With HSE06, we obtain for rhombohedral MgBeZn2Te4 [R3m] (-0.8% equibiaxial strain in (10-10)) (remark: without LO-TO splitting) a highest optical phonon frequency at Γ of 481 cm-1.
With GAM, we obtain for cubic Au6BSn2 [Fm-3m] (remark: without LO-TO splitting) a highest optical phonon frequency at Γ of 434 cm-1.
Experiment gives unstrained YVO4 (I41/a) a highest zone-centre phonon of 828 cm⁻¹ (Raman scattering). With r2SCAN, we obtain for scheelite-type YVO4 [I41/a] (+1% uniaxial strain along [001]) (remark: without LO-TO splitting) a highest optical phonon frequency at Γ of 846 cm-1.
Calculations on monoclinic WSeTe [C2/m] (-2% equibiaxial strain in (100)) with rVV10 (remark: without LO-TO splitting) yield a highest optical phonon frequency at Γ of 278 cm-1.
Calculations on tetragonal WPd2In [P4/mmm] with HSE12s+SOC (remark: without LO-TO splitting) yield a highest optical phonon frequency at Γ of 176 cm-1.
With PBEsol, we obtain for Tl2SbBi [I-42d] (remark: without LO-TO splitting) a highest optical phonon frequency at Γ of 140 cm-1.
Calculations on CoNi5 [P4/mmm] (+0.8% uniaxial strain along [110]) with PBEsol (remark: without LO-TO splitting) yield a highest optical phonon frequency at Γ of 299 cm-1.
Calculations on tetragonal TaRhIr2 [P4/mmm] with PET-OMAD-S (machine-learned potential) (remark: without LO-TO splitting) yield a highest optical phonon frequency at Γ of 207 cm-1.
Calculations on tetragonal BeZn3S4 [P-4m2] with MACE-MPA-0+D3(BJ) (machine-learned potential) (remark: without LO-TO splitting) yield a highest optical phonon frequency at Γ of 544 cm-1.
With PET-OMAD-S (machine-learned potential), we obtain for B2 NiAl [Pm-3m] (remark: without LO-TO splitting) a highest optical phonon frequency at Γ of 297 cm-1.
With PBEsol, we obtain for tetragonal PbCdSn2Sb4 [I-4] (+0.8% equibiaxial strain in (001)) (remark: without LO-TO splitting) a highest optical phonon frequency at Γ of 166 cm-1.
Calculations on tetragonal La2AuSb [P4/mmm] with PET-OMat-S (machine-learned potential) (remark: without LO-TO splitting) yield a highest optical phonon frequency at Γ of 133 cm-1.
Calculations on tetragonal BaAg2P2 [I4/mmm] (fixed BaCu2P2 cell) with r2SCAN (remark: without LO-TO splitting) yield a highest optical phonon frequency at Γ of 238 cm-1.
Calculations on Na2LiAlI4 [I4/mmm] with WC (remark: without LO-TO splitting) yield a highest optical phonon frequency at Γ of 218 cm-1.
Calculations on chalcopyrite ZnGeSb2 with LDA (remark: without LO-TO splitting) yield a highest optical phonon frequency at Γ of 229 cm-1.
Calculations on Cs2SrH4 [I4/mmm] with PBEsol+SOC (remark: without LO-TO splitting) yield a highest optical phonon frequency at Γ of 1099 cm-1.
With PET-OMat-S (machine-learned potential), we obtain for trigonal VTi2SiC4 [P3m1] (remark: without LO-TO splitting) a highest optical phonon frequency at Γ of 764 cm-1.
Calculations on rhombohedral CuSnAsTe [R3m] with r2SCAN (remark: without LO-TO splitting) yield a highest optical phonon frequency at Γ of 220 cm-1.
With r2SCAN, we obtain for rhombohedral Li2YO6I [R-3] (at 8 GPa) (remark: without LO-TO splitting) a highest optical phonon frequency at Γ of 800 cm-1.
With r2SCAN, we obtain for orthorhombic ordered Sn0.125Ge0.25Si0.625 [Pmm2] (-2.4% equibiaxial strain in (100)) (remark: without LO-TO splitting) a highest optical phonon frequency at Γ of 495 cm-1.
Calculations on tetragonal V5Al [P4/mmm] with PBEsol (remark: without LO-TO splitting) yield a highest optical phonon frequency at Γ of 342 cm-1.
With PET-OMat-S (machine-learned potential), we obtain for tetragonal Nb4Ir [I4/m] (remark: without LO-TO splitting) a highest optical phonon frequency at Γ of 259 cm-1.
Calculations on cubic NaAu3ZrSe4 [P-43m] with WC (remark: without LO-TO splitting) yield a highest optical phonon frequency at Γ of 266 cm-1.
In experiments on LaNbO4 (monoclinic fergusonite, C2/c), the highest zone-centre phonon is 803.4 cm⁻¹ (powder, 300 K, Raman spectroscopy). Calculations on scheelite lanthanum orthoniobate with PBEsol (remark: without LO-TO splitting) yield a highest optical phonon frequency at Γ of 792 cm-1.
Calculations on NaInTe2 [C2] with PET-MAD-S 1.6 (machine-learned potential) (remark: without LO-TO splitting) yield a highest optical phonon frequency at Γ of 188 cm-1.
With SevenNet-l3i5+D3(BJ) (machine-learned potential), we obtain for rhombohedral Mg2LaTaO6 [R-3] (remark: without LO-TO splitting) a highest optical phonon frequency at Γ of 753 cm-1.
As measured, unstrained HfO2 (P21/c) has a highest zone-centre phonon of 773 cm⁻¹ (Raman scattering). With r2SCAN, we obtain for ferroelectric orthorhombic hafnium dioxide (under uniaxial strain of +0.5% in the [100] direction) (remark: without LO-TO splitting) a highest optical phonon frequency at Γ of 741 cm-1.
In experiments on GeSe (gamma, hexagonal layered, P63mc) at ambient pressure, the highest zone-centre phonon is 269 cm⁻¹ (Raman spectroscopy). Calculations on tetragonal germanium(II) selenide (GeSe) [I4/mmm] (at 2 GPa) with r2SCAN+rVV10 (remark: without LO-TO splitting) yield a highest optical phonon frequency at Γ of 193 cm-1.
With r2SCAN, we obtain for orthorhombic Cu2SnTe3 [Imm2] (-1.6% equibiaxial strain in (001)) (remark: without LO-TO splitting) a highest optical phonon frequency at Γ of 189 cm-1.
With PBEsol, we obtain for Cd3HgTl4Cl4 [I-42m] (+1.2% biaxial strain in the (001) plane) (remark: without LO-TO splitting) a highest optical phonon frequency at Γ of 112 cm-1.
With PBEsol, we obtain for tetragonal Rb2AuH5 [I4mm] (+2.4% equibiaxial strain in (001)) (remark: without LO-TO splitting) a highest optical phonon frequency at Γ of 2029 cm-1.
Calculations on monoclinic Rb2Li2ThO4 [C2/m] (+1.5% equibiaxial strain in (010)) with r2SCAN (remark: without LO-TO splitting) yield a highest optical phonon frequency at Γ of 563 cm-1.